Calculated properties

DFT-PBEsol run on Mg₂Ge₃O₈ [C2/m] finished: average volume per atom = 10 A^3/atom
DFT (LDA) run on YAu2Ge2 [I4/mmm], at 9 GPa finished: average volume per atom = 18 A^3/atom
r2SCAN+D4 run on Zn₂Cd₄SeS₃Te₂ [C2] finished: average volume per atom = 27 A^3/atom
DFT (r2SCAN) run on ZrTiNi2Ge4 [P4mm] finished: average volume per atom = 15 A^3/atom
DFT-PBEsol run on ordered ZnS₀.₂₅Se₀.₇₅ [P4̄3m], under 2 GPa pressure finished: average volume per atom = 21 A^3/atom
DFT (LDA) run on CsIF [I4/mmm] finished: average volume per atom = 31 A^3/atom
rev-vdW-DF2 run on cobalt(II) sulfide [F4̄3m] finished: average volume per atom = 15 A^3/atom [measured: CoS (P63/mmc): volume = 12.66 Å³/atom (diffraction)]
PET-OMat-S+D3(BJ) (machine-learned potential) run on ScIn3Se6 [R3m] finished: average volume per atom = 25 A^3/atom
PET-MAD-S 1.6 (machine-learned potential) run on SnAuBa [P6₃/mmc], +0.75% equibiaxial strain in (112̄0) finished: average volume per atom = 32 A^3/atom
hybrid DFT (HSE06) run on AlAuTe₂ [I4̄2d] finished: average volume per atom = 30 A^3/atom
r2SCAN+D3(BJ) run on ScLuS₂Br₂ [Pmm2] finished: average volume per atom = 27 A^3/atom
DFT (r2SCAN) run on HfLi₂P₂ [P3̄m1] finished: average volume per atom = 17 A^3/atom